We ran PBE0@PBE on Li$_{8}$HfO$_{6}$ (R$\bar{3}$, no. 148) ((11$\bar{2}$0)-plane biaxial strain: +2.4%) and found that its calculated smallest valence-to-conduction band gap at the same k-point is 7.832 eV.
When a two-dimensional structure of SnBiSbTe$_{4}$ (under an in-plane biaxial strain of +1.5%) is calculated with DFT-PBE, the calculated smallest valence-to-conduction band gap at the same k-point is 0.850 eV.
When ordered SrZr$_{0.5}$Ti$_{0.5}$O$_{3}$ (Fm$\bar{3}$m, no. 225) (uniaxial strain ε = +3% along [111]) is calculated with DFT-PBEsol, the V/N is 13.0 Å³ per atom.
When YSc$_{2}$InN$_{4}$ (I$\bar{4}$m2, no. 119) (uniaxial strain ε = -1% along [001]) is calculated with DFT-PBEsol, the average lateral strain is 0.259 %.
When ordered Mg$_{0.5}$Zn$_{0.5}$O (C2/m, no. 12) is calculated with GW (G0W0@PBE), the calculated smallest valence-to-conduction band gap at the same k-point is 3.987 eV. Experimentally, Mg0.5Zn0.5O (alloy, P63mc) has a band gap of 4.5 eV (film).
When GaAlN2 (P3m1) (-1% uniaxial strain along [1-100]) is calculated with LAK, the energy difference ΔE with respect to the unstrained lattice is 1.325 meV atom⁻¹ and the uniaxial stress (tension positive) is -3.355 GPa.
When Co$_{3}$Fe (Pm$\bar{3}$m, no. 221) is calculated with DFT-PBE, the min. optical phonon freq. at Γ (imag. as negative) is 190.0 cm-1.
When Al4C2Ge (R3m) (at 4 GPa) is calculated with DFT (LDA), the relative volume change is -4.699 %.